Computed values

Q: What does PBE0@PBE give for Sn2S3Se (P3m1) (-3% biaxial strain in the (11-20) plane)?
A: The calculated VBM–CBM gap is 1.5 eV.

Q: What does HSE06 give for a nanosheet of Cd2AsCl?
A: The calculated VBM–CBM gap is 0.5 eV.

Task: estimate the PBEsol result for YBaCuCrO5 (P4mm).
Answer: calculated VBM–CBM gap 0.0 eV

Task: estimate the PBE result for HfZr2Ta2N5 (R-3m).
Answer: calculated VBM–CBM gap 0.0 eV

Q: What does r2SCAN give for BiFeO3 (R3m)?
A: The calculated VBM–CBM gap is 1.6 eV.

Measurements on MgTiO3 (R-3) find a band gap of 3.7 eV (geikielite).
Q: What does PBE give for ilmenite-type MgTiO3?
A: The calculated VBM–CBM gap is 3.5 eV.

Q: What does r2SCAN give for ordered W0.75Mo0.25Si2 (C2/m) (+3% biaxial strain in the (010) plane)?
A: The calculated VBM–CBM gap is 0.0 eV.

As measured, Al0.75Ga0.25N (alloy, wurtzite, P63mc) has a band gap of 5.25 eV (film, 300 K, deep-UV photoluminescence).
Task: estimate the PBE result for GaAl3N4 (Pm).
Answer: calculated VBM–CBM gap 3.4 eV

Task: estimate the HSE03 result for CdI2-type MgI2 (+1.6% biaxial strain in the (0001) plane, other dimensions held).
Answer: calculated VBM–CBM gap 4.2 eV

Q: What does PBE0 give for Li2SnN2 (P-3m1) (+2.25% shear strain between [0001] and [1-100])?
A: The calculated VBM–CBM gap is 3.9 eV.

Task: estimate the HSE06 result for Sc2GeSiO7 (Cm).
Answer: calculated VBM–CBM gap 6.4 eV

Q: What does PBEsol give for alpha-LiAlO2 (-2.4% biaxial strain in the (0001) plane)?
A: The calculated VBM–CBM gap is 6.9 eV.

Task: estimate the HSE06 result for Mg3SSeTe (P3m1).
Answer: calculated VBM–CBM gap 2.3 eV

Task: estimate the GW (G0W0@PBE) result for YIn2N3 (Immm) (+1.6% biaxial strain in the (001) plane).
Answer: calculated VBM–CBM gap 0.5 eV

Q: What does PBE0@PBE give for δ-H3AlO3 (+2% biaxial strain in the (001) plane, other dimensions held)?
A: The calculated VBM–CBM gap is 8.1 eV.

Task: estimate the PBE0@PBE result for Li6SiMoO8 (Pm) (+1.5% biaxial strain in the (001) plane).
Answer: calculated VBM–CBM gap 5.4 eV